DFT results

With GFN1-xTB (tight binding), we obtain for In4P3As [Cm] a modulus of rigidity (Hill average) of 22.11 GPa and a Young's modulus (Voigt–Reuss–Hill average) of 59.43 GPa.

Calculations on Cu₅Ni [C2/m] (-1.5% biaxial strain in the (001) plane) with PET-OMat-S (machine-learned potential) yield a strain energy of 5.119 meV atom⁻¹ and an average in-plane normal stress (+ tensile, − compressive) of -4.857 GPa.

Calculations on ClHg [I4/mmm] (+1% biaxial strain in the (100) plane) with SevenNet-0+D3(BJ) (machine-learned potential) yield a strain energy of 0.397 meV atom⁻¹ and an average in-plane normal stress (+ tensile, − compressive) of 0.236 GPa.

With r²SCAN, we obtain for a 2D sheet of HfSnTe₄ an E_vac − EF of 5.48 eV.

With GGA-PBE, we obtain for ordered Hf₀.₅Zr₀.₅Ge₀.₅Si₀.₅O₄ [I4̄] (+2.25% uniaxial strain along [100], other dimensions held) an average nearest-neighbor distance ⟨dNN⟩ of 1.811 Å, a d_min(Zr–first shell) of 2.199 Å and a longest Zr bond length in the first coordination shell of 2.272 Å.

Calculations on α-Ga₂O₃ (-2.4% biaxial strain in the (0001) plane) with HSE06@PBE yield a computed lowest direct band-gap energy E_dir of 5.052 eV. Experiment gives unstrained Ga2O3 (corundum, R-3c) a smallest direct gap of 5.32 eV.

With DFT-LDA, we obtain for orthorhombic perovskite GeMgO₃ a V/N of 9.0 Å^3/atom. Experiment gives GeMgO3 (C2/c) a volume of 10.88 Å³/atom (293 K, diffraction).

With SevenNet-0 (machine-learned potential), we obtain for CsI₃Pb [Amm2] a V/N of 51.2 Å^3/atom. As measured, CsI3Pb (Pnma) has a volume of 47.46 Å³/atom (295 K, diffraction).

Calculations on tetragonal O₄PY with GGA-PBE (remark: without LO-TO splitting) yield an ω_max(Γ) of 1011 cm-1. When it is measured, the highest zone-centre phonon is 1058 cm⁻¹ (Raman).

Calculations on Co₄Fe₇Pd₃ [P4/mmm] with r²SCAN yield a net magnetization of 2.12 μ_B/atom.

With r²SCAN, we obtain for A15 GaMo₃ [Pm3̄n] a V/N of 15.1 Å^3/atom. In the lab, GaMo3 (Pm-3n) shows a volume of 15.06 Å³/atom (65 K, diffraction).

With PBEsol+SOC, we obtain for GaB3N2As2 [Pmm2] (at 4 GPa) a computed energy band gap of 0.18 eV.